Crystal, Symmetry, System, experiment, Method, Remark, Theoretical minimum direct band gap [eV]
ordered Mg0.5Cd0.5S, R3m, "(11-20) surface plane, d_slab = 6.1 Å", -, HSE, -, 3.331
TaVO5, P4/n, "(100) surface plane, d_slab = 3.4 Å", -, r²SCAN, doubtful: the cell's symmetry or starting geometry may have kept it from a lower structure, 0.812
HgP2, P4_32_12, "(001) surface plane, d_slab = 14.7 Å", -, HSE, -, 2.106
ST12 Ge, -, "(100) surface plane, hydrogen-terminated film, 14.8 Å thick", -, rMS-RPBEl, -, 1.078
SrMg2P2O8, P-3, -, -, HSE, -, 6.681
Ag2AuGaF6, C2/m, "(010) surface plane, d_slab = 8.5 Å", -, HSE, -, 3.303
OsSi2, Cmce, -, -, HSE, -, 1.617
AuTlS2, P4/mbm, "(100) surface plane, d_slab = 3.7 Å", -, r²SCAN, -, 0.944
ordered Mg0.2Hg0.8S0.2Te0.8, Imm2, "(010) surface plane, d_slab = 9.1 Å", -, r²SCAN, -, 1.081
Pb4SnTe5, I4/mmm, "(110) surface plane, d_slab = 9.6 Å", "Pb0.8Sn0.2Te (alloy, Fm-3m): band gap = 0.21 eV (300 K, p-type, electrolyte contact, near-surface region, capacitance-voltage extrapolation)", HSEsol, -, 1.060
SnBr2, P-3m1, "free-standing 2D crystal, 2 layers thick", "bulk SnBr2 (Pnma): band gap = 3.5 eV (single crystal, 300 K, optical absorption)", HSEsol, -, 2.979
PbSnTe2, Amm2, "free-standing 2D crystal, 3 layers thick", -, DFT-LDA, -, 0.424
Bi4Sb2SeTe8, Cm, -, -, HSE06+D3(BJ), -, 0.778
Ba2MgF6, -, "(100) film, about 8 Å thick (on the ordered crystal's own axes), with Cl for the outermost F", -, HISS, -, 6.995
GeSi5, Pmn21, "(100) surface, 7.7 Å film, hydrogen-capped", -, HSEsol, -, 1.835
ZrSnS2Se2, C2/m, "free-standing 2D crystal, 2 layers thick", -, r2SCAN+rVV10, -, 1.095
ordered Ga0.8Al0.2As, Imm2, "(100) surface plane, d_slab = 4.0 Å", "Ga0.8Al0.2As (alloy, F-43m): band gap = 1.76 eV (film, low temperature, -400 mV bias, photocurrent onset)", HSE06@PBE, -, 2.350
ordered RbAuSe0.5Te0.5, Amm2, "(010) surface plane, d_slab = 10.5 Å", -, HSEsol, "doubtful: the cells may differ in a second way, such as a distortion that only some of them made, so their differences needn't come from the stated change", 2.395
KCaBrI2, P2_1/m, -, -, DFT-LDA, -, 3.929
Rb2LiIrH6, P-3m1, "(11-20) surface, 11.8 Å film", -, HSE, -, 3.376
MgZnS2, I-42d, "(110) surface, 5.9 Å film", -, HISS, -, 4.427
Mg2TaN3, C2/c, "(110) surface plane, d_slab = 14.9 Å", -, HSEsol, -, 2.972
La2Ti2O7, -, "(110) film, about 12 Å thick (on the ordered crystal's own axes), with S for the outermost O", -, GGA-PBEsol, -, 3.045
BaN3Cl, P2_1/m, -, -, HISS, -, 6.120